First-principles data

Ta₂Zn₃Pt₃ intermetallic (Pmm2, No. 25), 1/1 superlattice | HSE | calculated band gap 0.00 eV
Ti4CrWAl4 (P4/m) | PET-OMat-S (machine-learned potential) | elastic tensor component C11 123.6 GPa | elastic tensor component C12 84.68 GPa | elastic tensor component C13 92.54 GPa | elastic tensor component C33 140.8 GPa | elastic tensor component C44 90.12 GPa | highest zone-center phonon frequency of the computed cell 417.5 cm⁻¹
As1 Ni2 Se2, nanosheet | MVS | density of states within about 0.2 eV of the Fermi energy 0.450 states/eV per atom
Pt₃Mg₂In intermetallic (P4/mmm, No. 123) | PET-OMat-S (machine-learned potential) | enthalpy of formation -0.70 eV atom⁻¹
CoAg2NiAl4 (Pmmm) | GGA-PBEsol | magnetic moment per atom 0.04 μ_B/atom
nickel silicide (Ni₄Si) (I4/m, No. 87) | GGA-PBEsol | volume 10.4 A^3/atom
K2TiCl5 (P4/mmm) | HSE | magnetic moment per atom 0.12 μ_B/atom
C2 Hf1 N2 Ta1 Ti2 (Cm, No. 8), 1/1 superlattice | r²SCAN | mean interatomic distance between hafnium and its 6 nearest neighbouring atoms 2.237 Å | mean interatomic distance between tantalum and its 6 nearest neighbouring atoms 2.206 Å
wurtzite CdS (P63mc) | PET-OMAD-S (machine-learned potential) | G_VRH 16.60 GPa | polycrystalline Young's modulus (Hill) 45.60 GPa | elastic tensor component C11 83.29 GPa | elastic tensor component C12 52.24 GPa | elastic tensor component C13 44.05 GPa | elastic tensor component C33 94.22 GPa [lab value: shear modulus = 15 GPa (hexagonal, polycrystal, 293 K), Young's modulus = 42 GPa (hexagonal, polycrystal, 293 K), C11 = 90.7 GPa, C12 = 53.21 GPa (hexagonal, single crystal, 298 K), C13 = 51 GPa, C33 = 93.97 GPa (quoted from Bolef et al.)]
RhCo₄ intermetallic (C2/m, No. 12) | GGA-PBEsol | volume 11.2 A^3/atom
barium molybdenum tungsten oxide (Ba₂MoWO₈) (I-4, No. 82), 1/1 superlattice | GGA-PBEsol | enthalpy of formation -2.64 eV atom⁻¹
CrRu2Zn2 (I4/mmm) | PBEsol+DMFT | largest local d moment surviving at long times in the paramagnet 0.546 μ_B | largest instantaneous d-electron local moment 2.053 μ_B | ratio of the quasiparticle effective mass to the band mass 1.375
Hf₂OsIn₃ intermetallic (P6₃/mmc, No. 194) | MS0 | density of states within about 0.4 eV of the Fermi energy 0.636 states/eV per atom
yttrium lutetium tantalum sulfide (YLuTa₂S₈) (P2/m, No. 10), 1/1 superlattice | rVV10 (remark: doubtful: the gap is so narrow that the bands may be crossed or inverted) | calculated band gap 0.12 eV
C1 N1 Rb1 (R3m, No. 160) | HSE | calculated band gap 6.64 eV
Gd2MoO2 (I4/mmm) | PBEsol+DMFT (remark: 4f levels left out) | calculated band gap 0.00 eV
joséite-B (Bi₄Te₂S) | r2SCAN+D3(BJ) | volume 32.7 A^3/atom
cadmium mercury telluride (CdHgTe₂) (P3m1, No. 156), 1/1 superlattice | GGA-PBEsol | volume 34.4 A^3/atom
strontium copper oxide (SrCuO₂) (Cmcm, No. 63) | r²SCAN | volume 14.2 A^3/atom
HfAg intermetallic (P4/nmm, No. 129) | DFT-LDA | density of states within about 0.4 eV of the Fermi energy 0.510 states/eV per atom
Ni₂ZrTi intermetallic (Pm, No. 6), 3/3 superlattice | GGA-PBEsol | mean interatomic distance between titanium and its 7 nearest neighbouring atoms 2.569 Å | mean interatomic distance between zirconium and its 7 nearest neighbouring atoms 2.649 Å
Ta2SiGe3 (Amm2) | HISS | density of states within about 0.4 eV of the Fermi energy 0.210 states/eV per atom
Co2 Cu1 Fe2 Ga2 Ni1 (P-4m2, No. 115) | r²SCAN | magnetic moment per atom 1.10 μ_B/atom
HfTiIr₂ intermetallic (Pmma, No. 51), 4/4 superlattice | GGA-PBEsol | volume 15.8 A^3/atom
bismuth tantalum vanadium oxide (Bi₂TaVO₈) (P2/c, No. 13), 2/2 superlattice | SevenNet-0 (machine-learned potential) | G_VRH 32.23 GPa | polycrystalline Young's modulus (Hill) 88.86 GPa | Hill-averaged Poisson ratio 0.378 | polycrystalline P-wave velocity 4.865 km/s | vt (polycrystal) 2.152 km/s | Debye temperature from elastic constants 290.3 K
WAl₅ intermetallic (P6₃22, No. 182) | rSCAN | calculated band gap 0.00 eV
chromium diarsenide (P6₃/mmc, No. 194) | LAK | 589 nm reflectivity 47.02 % | 589 nm refractive index 4.528 | absorption index k at 589 nm 1.905 | 193 nm refractive index 1.252 | absorption index k at 193 nm 2.576
Sr₂La₂CoRh intermetallic (Amm2, No. 38), 1/1 superlattice | r2SCAN+rVV10 | volume 31.5 A^3/atom
Mg2 Pb1 Se2 Sn1 Te2 (P3m1, No. 156), 1/1 superlattice | GGA-PBEsol | calculated band gap 0.88 eV
hafnium indium gallium carbide (Hf₄InGaC₂) (R-3m, No. 166), 2/2 superlattice | r²SCAN | volume 16.9 A^3/atom
Ge1 Sn1 Te2, nanosheet, bilayer, one layer rotated by 180°, Sn over deeper-lying Te | r2SCAN+rVV10 | binding energy per unit area between the two layers 0.330 J m⁻²
Ge1 Pt1 Se1 (P2₁3, No. 198) | PET-MAD-S 1.6 (machine-learned potential) | Hill-averaged Poisson ratio 0.271 | polycrystalline P-wave velocity 4.622 km/s | vt (polycrystal) 2.592 km/s | Debye temperature from elastic constants 323.9 K